Calculated properties

With HSE, we obtain for Li2PbGeS4 (I-42m, No. 121) ([001] axis strained uniaxially by -1.2%) a calculated minimum direct band gap of 3.119 eV.

With BEEF-vdW, we obtain for Na2HgBrCl3 (Amm2, No. 38) an average volume per atom of 27 Å³ per atom.

With TPSSh, we obtain for Ba2LaRuO6 (P-1, No. 2) ((100) in-plane biaxial strain of -0.5%) (remark: not the ground state) a calculated band gap Eg of 1.5 eV.

Calculations on Cs2CaTe2 (Ibam) with GGA-PBEsol yield an εs of 8.

Calculations on Mo6IrCu (P4/mmm, No. 123) with GGA-PBEsol yield an average volume per atom of 15 Å³ per atom.

Calculations on LaPdZnGe2 (I-4m2) (+2% biaxial strain in the (110) plane) with r²SCAN yield a lowest ω_opt(Γ) (< 0 if imaginary) of 29.56 1/cm.

Calculations on AuC2N3 (Cmcm, No. 63) with GW (G0W0@PBE) yield a calculated band gap Eg of 3.9 eV.

In experiments on SiS2 (I-42d), the volume is 21.34 Å³/atom (diffraction). Calculations on HP1-silicon disulfide with rVV10 yield an average volume per atom of 23 Å³ per atom.

With PET-OMat-S (machine-learned potential), we obtain for Co4CuAgAl2 (Cmmm, No. 65) (remark: without LO-TO splitting) a maximum zone-center phonon frequency (no LO-TO splitting) of 329 1/cm.

Calculations on MgBi4O8 (P-1, No. 2) ((001) in-plane biaxial strain of -1%) with HISS yield an average volume per atom of 15 Å³ per atom.

Calculations on FePdAl2 (P4/mmm) with GGA-PBEsol yield a bulk modulus B of 184 GPa.

With PBEsol+DMFT, we obtain for quaternary Heusler VFeCoSi a maximum dynamically screened moment of a d shell in the paramagnetic state of 0.692 μB, a maximum instantaneous local moment of a d shell of 1.791 μB and a mass enhancement m*/m of 2.139.

Calculations on InGa3AlAs5 (Imm2) with PET-OMat-S (machine-learned potential) yield a bulk modulus B of 58 GPa.

Calculations on CaPtGe (Imm2, No. 44) with r²SCAN (remark: without LO-TO splitting) yield a maximum zone-center phonon frequency (no LO-TO splitting) of 236 1/cm.

With r²SCAN, we obtain for Sc2InC (R3m, No. 160) a crystal density of 4.864 g/cm^3, a ⟨dNN⟩ of 2.520 Å, a lattice constant a of 3.336 Å, a unit-cell edge length c of 23.03 Å and a mean bond length between the Sc site and its 3 nearest neighbours of 2.284 Å.

With GGA-PBEsol, we obtain for galena (lead sulfide) (Fm-3m, No. 225) ((111) in-plane biaxial strain of +1%) a strain energy of 1.312 meV/atom and a direction-averaged in-plane stress σip (positive for tension) of 0.812 GPa.

With HSE, we obtain for InGa3Sb2As2 (Pm, No. 6) a calculated band gap Eg of 0.2 eV.

Calculations on MgCa2F6 (P-31m, No. 162) with HSE06+BSE yield a binding energy of the first direct exciton of 1.530 eV, a lowest bright exciton energy of 7.519 eV and a n at 589 nm including e–h interaction of 1.511.

Calculations on Ti4CuInN2 (P-6m2, No. 187) with PET-OMat-S (machine-learned potential) yield a Hill shear modulus of 75.38 GPa, a VRH-averaged elastic modulus E of 191.4 GPa, a stiffness matrix element C11 of 255.8 GPa, a stiffness matrix element C12 of 75.85 GPa, a stiffness matrix element C13 of 90.04 GPa and a stiffness matrix element C33 of 223.9 GPa.

With r²SCAN, we obtain for HfZrNiS4 (Cm) (+1% biaxial strain in the (001) plane) (remark: without LO-TO splitting) a maximum zone-center phonon frequency (no LO-TO splitting) of 373 1/cm.

Experimentally, unstrained CuAlO2 (R-3m) has a static permittivity of 5.5 (single crystal, along c, polarized infrared reflectance). With GGA-PBEsol, we obtain for delafossite CuAlO2 (R-3m) (+3% biaxial strain in the (10-10) plane, other dimensions held) an εs of 10.

Calculations on MgHfN2 (I-42d) with r²SCAN yield an average volume per atom of 14 Å³ per atom.

With r²SCAN, we obtain for Cu3Si2 (C2/m) a lowest ω_opt(Γ) (< 0 if imaginary) of 120.9 1/cm.

Calculations on Y6In2GaP3 (C2/m, No. 12) ((010) in-plane biaxial strain of +1%) with HSE yield an electronic density of states near the Fermi level (within about 0.4 eV) of 0.379 states/eV per atom, a strain energy of 2.139 meV/atom and a direction-averaged in-plane stress σip (positive for tension) of 1.279 GPa.

With LDA, we obtain for W5Mo (P4/mmm, No. 123) an average volume per atom of 15 Å³ per atom.

With HISS, we obtain for VSb2 (I4/mcm) (-3% biaxial strain in the (110) plane, other dimensions held) an electronic density of states near the Fermi level (within about 0.2 eV) of 0.350 states/eV per atom, a strain energy of 36.22 meV/atom and a direction-averaged in-plane stress σip (positive for tension) of -10.85 GPa.

With HSE, we obtain for CoPt3 (Pm-3m) (+1.5% biaxial strain in the (001) plane) a lowest ω_opt(Γ) (< 0 if imaginary) of 106.7 1/cm.

Calculations on Ti4NiAg (P4/mmm) with HSE yield an electronic density of states near the Fermi level (within about 0.2 eV) of 0.520 states/eV per atom.

Calculations on Mn6Bi3SeS2 (C2/m, No. 12) with GGA-PBEsol yield a ΔEf of 0.0 eV/atom.

Calculations on Fe2Co4NiPtB4 (Amm2, No. 38) with HSE yield an average volume per atom of 10 Å³ per atom.

Calculations on Y5Co4Cu (P4/mmm, No. 123) with WC yield a magnetic moment of 0.2 μ_B/atom.

Calculations on magnesium selenate (MgSeO4) (Cmcm, No. 63) with MN12-SX yield a calculated minimum direct band gap of 5.625 eV.